DFT results

DFT (LDA) gives Ca3Sc3Sn2TaO14 [P321] (remark: doubtful: it includes the strain energy of another functional's geometry) a ΔH_f of -3.12 eV per atom. OFR2 predicts that LaSr5N4 [#12] ((100) biaxial strain, ε = +0.5%) (remark: doubtful: the average over energy may be far from the value at the Fermi level itself, and can even change the other way) has a DOS within ~0.2 eV of E_F of 0.324 states/eV per atom. SCAN+rVV10 predicts that antiperovskite SnBa3O [#221] ((001) biaxial strain, ε = +3%) has a strain energy of 15.17 meV/atom and an average in-plane stress (tensile positive) of 2.372 GPa. mBEEF gives Cd2Sn4S3Te3 [#156] (remark: doubtful: it includes the strain energy of another functional's geometry) a ΔH_f of -0.29 eV per atom. vdW-DF-cx gives AlNi4Y2Si3 [#115] a ΔH_f of -0.86 eV per atom. hybrid DFT (HSE06) predicts that neodymium cuprate [#139] (under an applied pressure of 6 GPa) (remark: doubtful) has a magnetic moment of 0.71 μ_B/atom. PBEsol+SOC gives EuRh2 [Fd-3m] (-2.4% biaxial strain in the (001) plane) a magnetic moment of 2.09 μ_B/atom. DFT (r2SCAN) predicts that Nb5Te2 [I4/mmm] has a DOS within ~0.2 eV of E_F of 0.796 states/eV per atom. HSE06+D3 predicts that germanium tetraiodide [#121] (under an applied pressure of 6 GPa) has a calculated energy band gap of 1.26 eV. DFT (r2SCAN) gives CrSn3 [I4/mmm] a ΔH_f of 0.29 eV per atom. HSEsol predicts that Zn4Au5Pd [#65] (keeping the PdAu5Cu4 lattice) has a calculated energy band gap of 0.00 eV. DFT-PBEsol gives Ni3PtBa2 [#166] a volume per atom of 18.0 Å3/atom. DFT-PBEsol predicts that GdO2 [#225] has an incompressibility of 145 GPa. HISS predicts that Pt3Mo [#166] has an elastic modulus C13 of 168.3 GPa, an elastic modulus C33 of 473.6 GPa, an elastic modulus C44 of 70.83 GPa, a ν_VRH of 0.383, a polycrystalline P-wave velocity of 4.532 km s⁻¹ and a polycrystalline transverse sound velocity of 1.972 km s⁻¹. r²SCAN+D4 predicts that Sb4Te3 [#166] has a calculated energy band gap of 0.00 eV. DFT (LDA) gives Pt3NiZr4Ge4 [#6] (remark: doubtful: the average over energy may be far from the value at the Fermi level itself, and can even change the other way) a DOS within ~0.4 eV of E_F of 0.349 states/eV per atom. r²SCAN0 predicts that Cr2GaNaO8 [#12] ((100) biaxial strain, ε = +3.6%) has a calculated energy band gap of 4.50 eV. DFT (r2SCAN) predicts that CuRbCs4Sb2 [#166] has an electron effective mass of 0.23 m_e. DFT-PBEsol gives RbCsH2 [#123] an incompressibility of 15 GPa. DFT (r2SCAN) gives VPbNO2 [#123] (keeping the PbTaNO2 lattice) a DOS within ~0.2 eV of E_F of 0.291 states/eV per atom and a largest local magnetic moment (spin contribution) of 0.767 Bohr magnetons. PBE+U gives Ni2LuNaF8 [#97] a lattice parameter a of 5.331 Å and a lattice constant c of 10.33 Å. hybrid DFT (HSE06) predicts that AlGa2As3 [#8] has a calculated energy band gap of 1.50 eV. PET-OMat-S (machine-learned potential) predicts that Ta2CrCu [P4/mmm] has a wavenumber of the lowest-lying optical phonon at the Brillouin zone centre (negative if imaginary) of 95.15 1/cm. Experiment gives AuZn3 (Pm-3n) a volume of 15.43 Å³/atom (diffraction). DFT (r2SCAN) gives AuZn3 [Pmm2] a volume per atom of 15.0 Å3/atom. When unstrained Ni3Pt (Cu3Au type, Pm-3m) is measured, the saturation moment per atom is 0.415 μB (0 K, ordered state). WC gives L12 Ni3Pt ((111) biaxial strain, ε = +2%) a magnetic moment of 0.60 μ_B/atom. Experimentally, BiAlO3 (perovskite, R3c) has a density of 8.201 g/cm³ (from unit-cell volume). DFT (r2SCAN) predicts that BiAlO3 [#164] has a mass density of 7.596 g/cm3, a ⟨d_NN⟩ of 2.136 Å, a lattice parameter a of 3.329 Å, a lattice constant c of 12.94 Å and a mean distance between the aluminum site and the 4 closest atoms of 1.966 Å. EAM (force field) predicts that PtCo4Ti3 [#166] (remark: without LO-TO splitting) has a highest phonon wavenumber at q = 0 (without LO–TO splitting) of 287 1/cm. HSEsol predicts that TiZrTe4 [#10] ((100) biaxial strain, ε = +2.4%) has a calculated energy band gap of 0.00 eV. r²SCAN+rVV10 gives Ti3Nb2S2Se8 [#156] (keeping the Nb2Sn3S2Se8 lattice) a DOS within ~0.4 eV of E_F of 0.513 states/eV per atom. When unstrained TiO (Fm-3m) is measured, the volume is 9.11 Å³/atom (diffraction). DFT (r2SCAN) predicts that TiO [P-62m] (-1.5% biaxial strain in the (0001) plane) has a volume per atom of 10.1 Å3/atom. When unstrained Mg3P2O8 (farringtonite, P21/c) is measured, the refractive index is 1.54 (at 589 nm, least principal value, natural mineral). HSE06+BSE predicts that Mg3P2O8 [#64] ((001) biaxial strain, ε = -1%) has a lowest direct exciton binding energy of 0.920 eV and a refractive index n at 589 nm with electron-hole interaction of 1.707. PBE0 predicts that Tl2LaAcTe3Se [#12] ((001) biaxial strain, ε = -1%) has a calculated energy band gap of 2.42 eV.